formula & space group & case & lab value & theory & remark & result \\
\hline
TeSe2 & C2 & - & - & HSE06+D3(BJ) & - & calculated band gap Eg 1.2 eV \\
BaPtSb2 & P2/m & - & - & HSE & - & bulk elastic modulus 48 GPa \\
alpha-rhombohedral B & - & -1.2% isotropic strain within the (0001) plane & unstrained B (R-3m): volume 7.32 Å³/atom (diffraction) & r²SCAN+D4 & - & average volume per atom 7 Å³/atom \\
Ga6P2AsSb3 & No. 156 & - & - & GGA-PBEsol & - & frequency of the lowest Γ-point optical mode (negative values denote imaginary frequencies) 32.38 1/cm \\
Ba2SrO3 & No. 63 & - & - & GGA-PBEsol & - & isotropic aggregate VS 2.361 km/s; elastic-constant Debye temperature TD 296.1 K \\
CsKTl2O2 & Cm & - & - & MACE-MPA-0 (machine-learned potential) & - & bulk elastic modulus 17 GPa \\
Sr2CdBiSb & Cmc21 & - & - & GGA-PBEsol & - & frequency of the lowest Γ-point optical mode (negative values denote imaginary frequencies) 40.40 1/cm \\
Y3Ru2Pt & No. 123 & - & - & GGA-PBEsol & - & elastic tensor component C33 208.2 GPa; elastic tensor component C44 43.30 GPa; orientationally averaged unscreened plasma frequency 4.578 eV; ħω_p,c 5.289 eV; ρ0λ averaged over transport directions 16.28 10⁻¹⁶ Ω m²; in-plane ρ0 × λ (⊥ c) 18.52 10⁻¹⁶ Ω m² \\
CsPbIrH6 & No. 156 & - & - & r²SCAN & - & average volume per atom 16 Å³/atom \\
HFeO2 & P1 & - & HFeO2 (Pnma): ordered moment 3.64 μB (for Fe, at 65 K, by neutron diffraction, on a powder) & DFT-LDA & - & maximum site-projected spin moment 3.878 μ_B \\
SrCaZn2Te2O10 & No. 5 & - & - & r²SCAN & doubtful & hole eff. mass (directional harmonic avg.) 2.030 m_0 \\
YIn2Cu3O6 & No. 12 & - & - & GGA-PBEsol & doubtful & total (electronic + ionic) dielectric constant 11 \\
Ca3GeO & Imma & +0.75% biaxial strain in the (001) plane & unstrained Ca3GeO (Imma): band gap 0.8 eV (powder, diffuse reflectance) & HSE03 & - & calculated lowest direct bandgap 0.473 eV \\
Ca2HfVSb4 & No. 10 & - & - & r²SCAN & - & theoretical density 6.114 g cm⁻³; mean NN distance 2.915 Å; lattice constant a 7.082 Å; lattice parameter b 4.191 Å; cell parameter along the c axis 7.687 Å; β (conventional cell) 108.5 degrees \\
ZnGa2SnN4 & No. 121 & - & - & r²SCAN & - & theoretical density 6.368 g cm⁻³; mean NN distance 1.982 Å; lattice constant a 4.608 Å; cell parameter along the c axis 9.324 Å; avg. NN distance at the Sn site (4 neighbors) 2.060 Å \\
HfS & No. 109 & biaxially strained by -3% in the (001) plane, cell otherwise fixed & - & MACE-MPA-0+D3(BJ) (machine-learned potential) & - & frequency of the lowest Γ-point optical mode (negative values denote imaginary frequencies) 111.3 1/cm \\
CaSn2Sb & No. 123 & - & - & LAK & doubtful: it includes the strain energy of another functional's geometry & formation energy -0.2 eV/atom \\
Ba2HgO2Br2 & No. 12 & [001] axis strained by +2.4%, remaining dimensions unchanged & - & r²SCAN & - & strain energy per atom 2.614 meV/atom; uniaxial stress (+ tensile, − compressive) 1.277 GPa \\
2H-SnS2 & No. 164 & at 1.5 gigapascals & SnS2 (P-3m1): thermal conductivity 3.45 W/(m K) (nanostructure, 16 nm, in the basal plane, 295 K, microfabricated thermoelectric measurement platform) & r²SCAN+D3(BJ) & doubtful: two programs disagree under rev-vdW-DF2 & lattice thermal conductivity κL along c at 300 K 3.942 W/(m K) \\
LaBr2 & No. 160 & +1.2% isotropic strain within the (0001) plane & - & r²SCAN+D3(BJ) & - & lattice strain Δd/d0 of the (0001) planes -0.858 % \\
CdCuTeF & No. 129 & - & - & SCAN+rVV10 & - & DOS within ~0.2 eV of EF 0.249 states/eV per atom \\
ZrAgZn2 & No. 123 & - & - & GGA-PBEsol & - & average volume per atom 17 Å³/atom \\
CsMg4PAs2 & No. 123 & +1% isotropic strain within the (100) plane & - & r²SCAN+SOC & - & average volume per atom 27 Å³/atom \\
Ba5SSe4 & No. 71 & - & - & r²SCAN & - & bulk elastic modulus 40 GPa \\